* Al3PtTa2 (R-3m): MACE-MPA-0 (machine-learned potential) volume 15.5 Å³/atom
* Ga4CuNi5 (P4/mmm): LDA density of states within about 0.2 eV of the Fermi level 0.470 states/eV per atom
* MoBaPO6 (P-31c): r2SCAN formation energy -2.47 eV/atom
* In2Zn3Se6 (R3), under uniaxial strain of +0.75% in the [11-20] direction: r2SCAN hole mass (harmonic mean over directions) 0.384 m_e, energy relative to the unstrained cell 0.241 meV/atom, uniaxial stress, positive in tension 0.446 GPa
* Hf2ZrTiO8 (C2/m), +1% biaxial strain in the (001) plane: HSE06 longest distance from Ti to its first shell of neighbours 2.005 Å, strain normal to the (001) plane -1.244 %
* chrysene (C18H12): LDA electron effective mass 1.10 m_e
* CdCsN3O6 (R3): PBEsol lattice constant a 7.713 Å, lattice constant c 9.369 Å, density 3.956 g/cm³, mean distance to the nearest neighbour 1.532 Å [experiment: a = 7.72 Å (powder X-ray diffraction)]
* Mn2Ir3Zn (P4/mmm): MACE-MPA-0 (machine-learned potential) (remark: not the ground state) formation energy -0.20 eV/atom
* Pt2Fe5Mn (I4/mmm): optPBE-vdW magnetic moment 2.07 μB/atom
* Al4Ni2IrPt (Amm2): r2SCAN volume 12.9 Å³/atom
* ZrAl2SrO6 (R32): QSGW calculated band gap 6.43 eV
* C6H7NO3 (P21/m), under an applied pressure of 6 GPa: r2SCAN+D3(BJ) volume 7.3 Å³/atom [experiment: C6H7NO3 (P21/m) at ambient pressure: volume 9.54 Å³/atom (200 K, diffraction)]
* In5SbAs4 (I4/mmm), under an applied pressure of 2 GPa: PBEsol volume 23.0 Å³/atom
* Ag2CuPO4 (P1), +0.8% uniaxial strain along [001]: PBEsol hole mass (harmonic mean over directions) 2.361 m_e, energy relative to the unstrained cell 0.073 meV/atom, uniaxial stress, positive in tension 0.503 GPa
* Zn3CdSe2Te2 (Pmm2): PBEsol (remark: doubtful) static dielectric constant 11.9
* karrooite (Ti2MgO5) (Cmcm), [010], [100] shear strain component = +5.4%: GFN1-xTB (tight binding) (remark: doubtful) electron effective mass 2.28 m_e
* Ca2SiO4 (I4/mmm), at 16 GPa: r2SCAN bulk modulus 244 GPa [experiment: Ca2SiO4 (P21/c) at ambient pressure: bulk modulus 103 GPa (powder)]
* Al10WTa (P312): PET-OMat-S (machine-learned potential) bulk modulus 112 GPa
* Si2ZrGeO8 (I-42m): r2SCAN density 4.798 g/cm³, mean distance to the nearest neighbour 1.747 Å, lattice constant a 4.484 Å, lattice constant c 11.98 Å, mean distance from the Si site to its 4 nearest neighbours 1.727 Å
* Pd3Cu5Co (Imm2), under an applied pressure of 5 GPa: r2SCAN density of states within about 0.2 eV of the Fermi level 0.437 states/eV per atom, spin polarisation near the Fermi level -31.30 %, largest spin moment on one atom 2.131 μB
* ZnCdTe2 (R3m), ε_biax = -1% in the (0001) plane: PET-OMat-S (machine-learned potential) (remark: without LO-TO splitting) highest zone-center phonon 166 cm-1
* CdRbCl2Br (P4/mmm), under uniaxial strain of +1% in the [001] direction: r2SCAN0 calculated smallest direct gap 4.447 eV, energy relative to the unstrained cell 0.346 meV/atom, uniaxial stress, positive in tension 0.491 GPa
* GeSiO4 (Cmmm): SevenNet-l3i5 (machine-learned potential) formation energy -2.10 eV/atom
* Nb5TiB3 (R3), keeping the TiNb5C3 lattice: PBEsol calculated band gap 0.00 eV